## dhcp Co (P63/mmc)
EAM (force field) results
V/N: 11.2 Å^3/atom
expt.: Co (Fm-3m): volume = 11.13 Å³/atom (291 K, diffraction)

## N3 Ti2 Zr1 (C2/m), (010)-plane biaxial strain: -2.4%
CHGNet 0.3.0 (machine-learned potential) results
V/N: 10.3 Å^3/atom

## Pb3F5Br (Cmc21), at 4.5 GPa
SevenNet-l3i5 (machine-learned potential) results
V/N: 17.8 Å^3/atom

## Ge1 O2 (P6_422)
r2SCAN meta-GGA results
V/N: 16.3 Å^3/atom
expt.: Ge1 O2 (P42/mnm): volume = 9.26 Å³/atom (diffraction)

## O6 Si2 Zr1 (C2)
GGA-PBE results
V/N: 16.4 Å^3/atom

## rock-salt PbSe (Fm-3m)
GGA-PBEsol results
V/N: 28.3 Å^3/atom
expt.: volume = 28.71 Å³/atom (diffraction)

## Ge1 Sb1 Sn2 (Cm)
PBE+D3 results
V/N: 26.4 Å^3/atom

## Mo1 W1 (Cmmm)
DFT-LDA results
V/N: 15.3 Å^3/atom

## LiBaP (P-62m), +2.4% biaxial strain in the (0001) plane
PBE+D3(BJ) results
V/N: 25.8 Å^3/atom

## Al2 N1 P1 (P3m1), (0001)-plane biaxial strain: -2.4%
GGA-PBEsol results
V/N: 14.5 Å^3/atom

## Sn (Pm-3m)
GGA-PBE results
V/N: 29.3 Å^3/atom
expt.: Sn (I41/amd): volume = 27.06 Å³/atom (298 K, diffraction)

## Mo1 S1 Se1 (P-6m2)
DFT-LDA results
V/N: 18.2 Å^3/atom

## SnSi2O6 (C222), at 12 GPa
SevenNet-0+D3(BJ) (machine-learned potential) results
V/N: 10.7 Å^3/atom

## Al1 As1 Ga1 Sb1 (P3m1)
GGA-PBEsol results
V/N: 25.7 Å^3/atom

## Al3 As4 In3 N2 (P3m1)
PET-OMat-S (machine-learned potential) results
V/N: 21.7 Å^3/atom

## Li1 Si2 Y2 (P4/mbm)
r2SCAN meta-GGA results
V/N: 21.5 Å^3/atom

## CaNi7Cd2In4 (Ibam)
GGA-PBE results
V/N: 16.8 Å^3/atom

## Al1 In1 N2 (P3m1)
GGA-PBE results
V/N: 13.4 Å^3/atom

## Hf1 Nb1 (Cm)
GGA-PBEsol results
V/N: 19.4 Å^3/atom

## Ga1 Hf2 Rh1 (Pmmm)
GGA-PBEsol results
V/N: 17.2 Å^3/atom

## B1 Ge2 V1 (R3m)
PET-MAD-S 1.6 (machine-learned potential) results
V/N: 13.9 Å^3/atom

## Al3InSb4 (P-43m)
DFT-LDA results
V/N: 29.6 Å^3/atom

## BAl2N3 (P3m1)
WC results
V/N: 9.0 Å^3/atom

## Ca1 Ce1 O7 Zr2 (Imma), (100)-plane biaxial strain: +1.5%
MACE-MPA-0 (machine-learned potential) results
V/N: 14.2 Å^3/atom